Sn2Hg3Pt3 in Pm, No. 6
functional: DFT (PBEsol)
ΔEf: -0.18 eV atom⁻¹

TaBiCd2O6 in R-3, No. 148
functional: DFT (PBE)
ΔEf: -1.71 eV atom⁻¹

AlInN2 in Cmmm
functional: PET-OMat-S (machine-learned potential)
ΔEf: -0.33 eV atom⁻¹

Cd7S2Se5 in Immm, No. 71
functional: PET-MAD-S 1.6 (machine-learned potential)
ΔEf: -0.68 eV atom⁻¹

Cd7MgS6Se2 in P3m1, No. 156
functional: PET-MAD-S 1.6 (machine-learned potential)
ΔEf: -0.91 eV atom⁻¹

HgAg2 in P-6m2, No. 187
functional: PET-OMAD-S (machine-learned potential)
ΔEf: 0.05 eV atom⁻¹

NbGaSe2Te2 in P-6m2, No. 187
functional: r2SCAN+D3(BJ)
ΔEf: -0.31 eV atom⁻¹

Pb2Co3S2 in R-3m, No. 166
functional: optB88-vdW
ΔEf: -0.30 eV atom⁻¹

Sc2InGaO6 in P-3m1
functional: DFT (PBEsol)
ΔEf: -2.56 eV atom⁻¹

FeOCl (ferric oxychloride), nanosheet
functional: DFT (PBE)
remark: not the ground state; doubtful: it includes the strain energy of another functional's geometry
ΔEf: -0.93 eV atom⁻¹

ZrMgCSe in P3m1, No. 156
functional: DFT (PBE)
ΔEf: -0.23 eV atom⁻¹

GaInB2N4 in R3m, No. 160
functional: PET-OMAD-S (machine-learned potential)
ΔEf: -0.27 eV atom⁻¹

ordered Hf0.2Zr0.8O2 in I4/mmm, No. 139
functional: DFT (PBEsol)
ΔEf: -3.54 eV atom⁻¹

CuInO in Cmme, No. 67
functional: DFT-LDA
ΔEf: -0.60 eV atom⁻¹

Ga2PBr in P-6m2
functional: MACE-MPA-0 (machine-learned potential)
remark: doubtful: it includes the strain energy of another functional's geometry
ΔEf: -0.28 eV atom⁻¹

Si4GeSn3 in P2
functional: PET-OMat-S (machine-learned potential)
ΔEf: 0.14 eV atom⁻¹

GeSb2Te4 (GST124) in I-4m2, No. 119
functional: LAK
remark: doubtful: it includes the strain energy of another functional's geometry
ΔEf: 0.15 eV atom⁻¹
lab value: GeSb2Te4 (layered tetradymite-like, R-3m): formation enthalpy = -79.14 kJ/mol (298 K, silver-saturated, extrapolated from 455-505 K, EMF of galvanic cells)

ordered Ge1.5Si1.5N4 in R-3m, No. 166
functional: WC
remark: doubtful: it includes the strain energy of another functional's geometry
ΔEf: -0.66 eV atom⁻¹

B1 tin carbide
functional: PET-MAD-S 1.6 (machine-learned potential)
remark: doubtful: it includes the strain energy of another functional's geometry
ΔEf: 1.25 eV atom⁻¹

HgSiCS in P3m1
functional: MACE-MPA-0 (machine-learned potential)
remark: doubtful: it relaxed to a cell whose proportions differ from the given one's by over 8%
ΔEf: 0.26 eV atom⁻¹

ordered Cd0.75Zn0.25S in P3m1, No. 156
functional: DFT (PBEsol)
ΔEf: -0.67 eV atom⁻¹

WTiCs2Cl6 in P-3m1, No. 164
functional: PET-MAD-S 1.6 (machine-learned potential)
ΔEf: -1.53 eV atom⁻¹

cubic calcium titanium oxide in Pm-3m, No. 221, initial space group: Pm-3m
functional: DFT (PBE)
ΔEf: -3.09 eV atom⁻¹
lab value: CaTiO3 (Pnma): formation enthalpy = -1661 kJ/mol (298 K, Kubaschewski's thermochemical tables)

CrAuO2 in C2/m, No. 12
functional: revTPSS
remark: doubtful: it includes the strain energy of another functional's geometry
ΔEf: -1.24 eV atom⁻¹

Al3Co in P4/mmm, No. 123
functional: DFT (PBE)
ΔEf: -0.27 eV atom⁻¹
lab value: Al3Co (phase not stated): formation enthalpy = -36.4 kcal/mol (298 K)

TaW3Si5 in Cm, No. 8
functional: r2SCAN+rVV10
remark: doubtful: it includes the strain energy of another functional's geometry
ΔEf: -0.24 eV atom⁻¹

SnInTe2 in P4/mmm, No. 123
functional: DFT (PBEsol)
ΔEf: -0.28 eV atom⁻¹

Pt3SnS4Se4 in P2/m, No. 10
functional: rVV10
ΔEf: -0.38 eV atom⁻¹

ZrHfCN in P4/mmm, No. 123
functional: AM05
ΔEf: -1.46 eV atom⁻¹

Ti2PtSe2Te4 in P3m1
functional: DFT (PBEsol)
remark: doubtful: it includes the strain energy of another functional's geometry
ΔEf: -0.68 eV atom⁻¹

ZrHfSr2O6 in I4/m, No. 87
functional: revTPSS
remark: doubtful: it includes the strain energy of another functional's geometry
ΔEf: -3.38 eV atom⁻¹

TaNb2PO10 in P-4
functional: DFT (PBEsol)
ΔEf: -2.60 eV atom⁻¹